Ni3Bi2S2 (310) surface [I213], spin polarization neglected by r²SCAN+rVV10 → specific surface energy 0.89 J m⁻²
BeGa2GeN4 [I-42m] by QSGW with the vertex → quasiparticle band gap from QSGW including vertex corrections 4.61 eV, vertex-corrected QSGW direct band gap 4.61 eV
ZnBe3O4 [I-42m], interstitial H by r²SCAN → interstitial hydrogen binding energy -3.56 eV, effective volume of one added hydrogen atom 3.5 Å^3, ΔM_tot of the cell on adding one H atom 1 μB
AgIn8(PF6)7F6 [P1] by r²SCAN → bulk modulus 8 GPa
Ba16SbO15 [Fmmm] by r²SCAN0 → calculated band-gap energy 1.80 eV
RbBiO2 [C2/c] by r²SCAN+rVV10 → bulk modulus 32 GPa
Nb7Ru6B8 (12-30) surface [P6/m] by r²SCAN → specific surface energy 3.15 J m⁻²
ordered Sc0.25Ga0.75N [Cm] by TASK → calculated band-gap energy 3.27 eV
ThRhSb [F-43m] by r²SCAN → shear modulus G 47 GPa, tensile modulus 125 GPa
beta-CdP2 [P43212] by an optimally tuned hybrid with spin-orbit coupling → calculated band-gap energy 2.20 eV; vs experiment: band gap = 2.02 eV (single crystal, 293 K)
CuBe2GaTe4 [I-42m] by HSE06+D3 → atomic volume 23.7 Å³ per atom
NaInTe2 [Ibam], no spin by r²SCAN → calculated smallest direct gap 1.25 eV
Cu8Mg16In7TaSe32 [P1] by r²SCAN+rVV10 → heat of formation -0.93 eV atom⁻¹
CaHg3Sn (211) surface [Pm-3m] by r²SCAN → specific surface energy 0.44 J m⁻²
Ag2CdSiTe4 [I-42m], spin polarization neglected by r²SCAN+rVV10 → shear modulus G 13.9 GPa, tensile modulus 38.1 GPa
Zr2MnFe3 [P63/mmc] by r²SCAN → largest atomic magnetic moment 3.05 μB, saturation magnetisation μ_0M_s 0.93 T, Fermi-level spin polarization magnitude 3 %, ferromagnetic stabilization energy relative to the lowest competing magnetic order 57 meV per magnetic atom
La5IrAu2 [Pbam], (110) surface by r²SCAN+rVV10 → specific surface energy 0.92 J m⁻²
AgSbTe [C2/m] by r²SCAN+rVV10 → heat of formation 0.03 eV atom⁻¹
MgPtO3 [R3c] by r²SCAN → atomic volume 10.5 Å³ per atom
pilsenite (Bi4Te3) [R-3m], (10-17)-oriented surface by r²SCAN+rVV10 → work function Φ 4.17 eV
Bi2SeS2 [Pnma] by HSE → heat of formation -0.36 eV atom⁻¹
Ta2V3Si3 [I4cm], (103) surface by r²SCAN → specific surface energy 2.83 J m⁻²
Zr2NiP [P21/m] by r²SCAN → heat of formation -1.08 eV atom⁻¹
Mg36Ir17Ag [P4/mmm] by r²SCAN → atomic volume 16.7 Å³ per atom